Computed values

FeBaF4 [Cmc2_1, No. 36]
functional: PBE+U
cell volume per atom: 16.0 Å3/atom
experimental value: volume = 15.33 Å³/atom (diffraction)

AlGa2NSb2 [I-4m2, No. 119], -1% (110) biaxial strain
functional: PET-MAD-S 1.6 (machine-learned potential)
cell volume per atom: 21.9 Å3/atom

ordered AlP0.4As0.6 [R3m, No. 160], -1% (0001) biaxial strain
functional: DFT-r2SCAN
cell volume per atom: 21.5 Å3/atom

MoCaPb2O6 [Fm-3m, No. 225]
functional: DFT-r2SCAN
cell volume per atom: 14.1 Å3/atom

Cu2NF [P-4m2, No. 115], ε_[110] = +3.6%, uniaxial
functional: SevenNet-0 (machine-learned potential)
cell volume per atom: 11.9 Å3/atom

TiSi4C5 [Imm2, No. 44]
functional: PET-MAD-S 1.6 (machine-learned potential)
cell volume per atom: 10.9 Å3/atom

copper(II) bromide (CuBr2) [C2/m, No. 12], -1.6% (001) biaxial strain
functional: r²SCAN+D3(BJ)
cell volume per atom: 24.1 Å3/atom
experimental value: unstrained CuBr2 (C2/m): volume = 25.58 Å³/atom (293 K, diffraction)

TaAlSn2O6 [P4/mmm, No. 123]
functional: MACE-MPA-0 (machine-learned potential)
cell volume per atom: 12.4 Å3/atom

ReO3-type aluminum fluoride, ε_[001] = -1.5%, uniaxial
functional: PET-OMat-S (machine-learned potential)
cell volume per atom: 11.9 Å3/atom
experimental value: unstrained AlF3 (R-3c): volume = 10.92 Å³/atom (diffraction)

ordered Mg0.5Zn0.5O [P3m1, No. 156], P3m1 configuration, 50% heteroatomic pairs
functional: rigid-ion Morse (force field)
cell volume per atom: 11.8 Å3/atom

ordered AlAs0.5Sb0.5 [P3m1, No. 156]
functional: DFT-PBEsol
cell volume per atom: 26.0 Å3/atom

ordered In0.25Ga0.25Al0.5P [Pm, No. 6]
functional: GFN1-xTB (tight binding)
cell volume per atom: 22.7 Å3/atom

Zn2ScKF8 [Cm, No. 8]
functional: DFT-PBE
cell volume per atom: 14.4 Å3/atom

AlRu5Ta2Ti2 [Amm2, No. 38], ε_[001] = +1%, uniaxial
functional: DFT-r2SCAN
cell volume per atom: 14.8 Å3/atom

In4AlN3As2 [R3m]
functional: DFT-PBE
cell volume per atom: 19.5 Å3/atom

cubic aluminum antimonide, +1.6% (001) biaxial strain
functional: TPSS
cell volume per atom: 30.4 Å3/atom
experimental value: unstrained AlSb (F-43m): volume = 28.86 Å³/atom (diffraction)